Simulation summary

* orthorhombic MgCdCo2O4 (Cmmm, No. 65): PET-OMat-S (machine-learned potential) cell volume per atom 10.8 Å³ per atom
* tetragonal BaLaTi2N5 (P4/mmm, No. 123): LAK cell volume per atom 14.8 Å³ per atom
* Y2Ag4In3 (P-3m1): r2SCAN cell volume per atom 21.6 Å³ per atom
* Ca2ZnSb2 (C2/m): MACE-MPA-0 (machine-learned potential) cell volume per atom 27.7 Å³ per atom
* tetragonal CrFe2ZnN (P4/mmm, No. 123): r2SCAN (remark: doubtful) cell volume per atom 11.0 Å³ per atom
* La3CuO6 (P2/m): vdW-DF2 cell volume per atom 16.1 Å³ per atom
* tetragonal Ca2LaIn9 (I4/mmm, No. 139), I4/mmm ordering, 56% unlike pairs: PBEsol cell volume per atom 25.3 Å³ per atom
* TiWAs2 (Pmc21): PBEsol cell volume per atom 16.2 Å³ per atom
* tetragonal Hf3SiO8 (I-42m, No. 121): vdW-DF cell volume per atom 11.0 Å³ per atom
* CaLiGa3 (I-4m2): PBEsol cell volume per atom 19.0 Å³ per atom
* rhombohedral gallium(III) phosphide (GaP) (R-3m, No. 166): SevenNet-l3i5 (machine-learned potential) cell volume per atom 21.0 Å³ per atom; vs experiment: GaP (F-43m): volume 20.24 Å³/atom (diffraction)
* tetragonal YTi2S4I (P4/mmm, No. 123): PBEsol cell volume per atom 24.5 Å³ per atom
* orthorhombic Cd2LaRh (Cmcm, No. 63), uniaxial [010] strain of +3%: PBEsol (remark: doubtful: it relaxed to a cell whose proportions differ from the given one's by over 8%) cell volume per atom 22.1 Å³ per atom
* H6MnO3F3 (R3m): PBEsol (remark: doubtful) cell volume per atom 9.9 Å³ per atom; vs experiment: H6MnO3F3 (P21/c): volume 9.82 Å³/atom (293 K, diffraction)
* monoclinic Cu2SnSeS2 (Cc, No. 9): r2SCAN cell volume per atom 21.0 Å³ per atom
* rhombohedral NiAu6 (R-3m, No. 166): r2SCAN (remark: doubtful) cell volume per atom 16.7 Å³ per atom
* rhombohedral SmCsSe2 (R-3m, No. 166): SCAN+rVV10 cell volume per atom 33.8 Å³ per atom
* triclinic CuMnO2 (P-1, No. 2), -2% biaxial strain parallel to (001): SevenNet-0 (machine-learned potential) cell volume per atom 11.8 Å³ per atom; vs experiment: unstrained CuMnO2 (C2/m): volume 11.38 Å³/atom (diffraction)
* Hf2MnRu3 (R-3m): r2SCAN cell volume per atom 16.0 Å³ per atom
* orthorhombic Cd3HgSeS3 (Imm2, No. 44): PBEsol cell volume per atom 25.8 Å³ per atom
* rhombohedral InAl6P7 (R3m, No. 160): MACE-MPA-0 (machine-learned potential) cell volume per atom 21.5 Å³ per atom
* cubic palladium monosilicide (PdSi) (Pm-3m, No. 221), at 3 GPa: r2SCAN cell volume per atom 13.8 Å³ per atom; vs experiment: PdSi (Pnma) at ambient pressure: volume 14.51 Å³/atom (diffraction)
* cubic UNi4Al (F-43m, No. 216), +3% biaxial strain parallel to (001): BEEF-vdW cell volume per atom 14.1 Å³ per atom
* Hg6Cu (R-3m): HSE06 cell volume per atom 23.2 Å³ per atom
* orthorhombic Li2InNiF8 (Cmmm, No. 65), at 3 GPa: HSE06 cell volume per atom 10.8 Å³ per atom
* trigonal GaYN2 (P-3m1, No. 164): SCAN+rVV10 cell volume per atom 14.3 Å³ per atom
* trigonal Y2ZrO3 (P-3m1, No. 164): PBEsol cell volume per atom 12.8 Å³ per atom
* triclinic C14H22CuN4 (P-1, No. 2), at 0.5 GPa: r²SCAN+D3(BJ) cell volume per atom 7.8 Å³ per atom; vs experiment: C14H22CuN4 (P-1) at ambient pressure: volume 8.91 Å³/atom (173 K, diffraction)
* tetragonal Au4Si3Sb (I4/mmm, No. 139): PBEsol cell volume per atom 18.7 Å³ per atom
* monoclinic HfZrVS6 (Cm, No. 8), AFM, alternating (001) planes: rVV10 cell volume per atom 21.4 Å³ per atom
* monoclinic Na2AlGaS4 (C2, No. 5): PBEsol cell volume per atom 21.1 Å³ per atom
* orthorhombic Si5Ge4Sn (Imm2, No. 44), at 6 GPa: r2SCAN cell volume per atom 21.0 Å³ per atom